{"compound": "cubic CrMn3Ru4", "space_group": "Im-3m, #229", "method": "DFT (r2SCAN)", "volume per atom [Å³ per atom]": 13}
{"compound": "Be2HgZn3O6", "space_group": "P3m1", "method": "hybrid DFT (HSE06)", "volume per atom [Å³ per atom]": 11}
{"compound": "NbTa2C2", "space_group": "R-3m", "method": "OFR2", "volume per atom [Å³ per atom]": 13}
{"compound": "tetragonal GaMoNbSc", "space_group": "P4mm, #99", "method": "r2SCAN+rVV10", "volume per atom [Å³ per atom]": 18}
{"compound": "brookite titania", "system": "-0.8% [001] uniaxial strain", "method": "PET-OMat-S+D3(BJ) (machine-learned potential)", "volume per atom [Å³ per atom]": 11, "measured": "unstrained TiO2 (Pbca): volume 10.72 Å³/atom (diffraction)"}
{"compound": "cubic Pb7SnTe8", "space_group": "Fm-3m, #225", "method": "r2SCAN+rVV10+SOC", "volume per atom [Å³ per atom]": 34}
{"compound": "HfSe3", "space_group": "P21/m", "system": "-0.5% biaxial strain in the (001) plane", "method": "HSE06+D3(BJ)", "volume per atom [Å³ per atom]": 22}
{"compound": "CaRhP", "space_group": "I41md", "method": "hybrid DFT (HSE06)", "volume per atom [Å³ per atom]": 19}
{"compound": "orthorhombic As2B5PSb2", "space_group": "Imm2, #44", "method": "PET-OMat-S (machine-learned potential)", "volume per atom [Å³ per atom]": 15}
{"compound": "cubic AlCuNiTi", "space_group": "F-43m, #216", "system": "(001) biaxial strain, ε = +1%", "method": "vdW-DF-C09", "volume per atom [Å³ per atom]": 13}
{"compound": "orthorhombic Au4BaLaPd6", "space_group": "Immm, #71", "method": "MACE-MPA-0 (machine-learned potential)", "volume per atom [Å³ per atom]": 21}
{"compound": "InGaPSb", "space_group": "P21/m", "method": "DFT-PBEsol", "volume per atom [Å³ per atom]": 23}